Computed values

Within PET-OMAD-S (machine-learned potential), PbCdHgSn2S5 (I4mm) is found to have a formation energy per atom of -0.41 eV per atom. Within rSCAN, a freestanding sheet of SnSb2Se2Te2 is found to have a calculated E_gap of 0.41 eV. Ga2AlBSb4 (R3m) was studied in PET-OMat-S (machine-learned potential), where its V/N equals 27.1 Å3/atom. MgZn3Te4 (Amm2) (under biaxial strain of +1.5% in the (001) plane) was studied in r²SCAN, where its unit-cell parameter a equals 4.445 angstrom, its unit-cell parameter b equals 8.904 angstrom, its lattice parameter c equals 12.21 angstrom, its volumetric mass density equals 5.026 g/cm³, its mean nearest-neighbour distance equals 2.676 angstrom and its minimum first-shell distance around Zn equals 2.653 angstrom. Within PBE+D3(BJ)+SOC, NaKCl2 (R-3m) is found to have a calculated E_g (direct) of 4.918 eV. Within LAK, TiSn2Se6 (C2/m) is found to have a density of electronic states g(E) within roughly 0.2 eV on either side of the Fermi level of 0.151 states/eV per atom. Within DFT-LDA, Ga5Al3Se6S2 (P3m1) (under biaxial strain of +2% in the (0001) plane) is found to have a directional harmonic mean hole mass ⟨1/m_h*⟩⁻¹ of 0.191 m_0. Within GGA-PBEsol, Cu2AuIn (F-43m) (at 8 GPa) is found to have a unit-cell parameter a of 6.149 angstrom, a volumetric mass density of 12.54 g/cm³, a mean nearest-neighbour distance of 2.662 angstrom, a minimum first-shell distance around In of 2.662 angstrom, a longest In bond length in the first coordination shell of 2.662 angstrom and a ΔV/V_0 of -5.032 %. As measured, ZrZn2 (Fd-3m) has a band gap of 0 eV (a metal, no gap). Within rev-vdW-DF2, C15 ZrZn2 (Fd-3m) is found to have a calculated E_gap of 0.00 eV. NbMo5N6 (C2/m) was studied in vdW-DF, where its calculated E_gap equals 0.00 eV. HfSiP2Br2 (Pm) (at 0.5 GPa) was studied in r2SCAN+D3(BJ), where its V/N equals 25.3 Å3/atom. Within GGA-PBEsol, BaCaTi2O6 (P4/mmm) (sheared by +2.25% between the [110] and [001] axes) is found to have a CBM effective mass of 0.55 m_0. InCrO3 (Pnma) was studied in HSE (remark: not the ground state), where its calculated E_gap equals 2.75 eV. Sb3Ga3P2As4 (Cm) was studied in optB88-vdW, where its V/N equals 25.6 Å3/atom. SnGa2O4 (Ama2) (sheared by +4.5% between the [001] and [100] axes) was studied in PET-OMat-S+D3(BJ) (machine-learned potential), where its strain-induced change in total energy equals 3.322 meV/atom and its shear stress equals 1.562 GPa. Within GGA-PBE, YNiO3 (R-3c) (on the lattice of LaNiO3) is found to have a net spin moment of 0.15 μB/atom.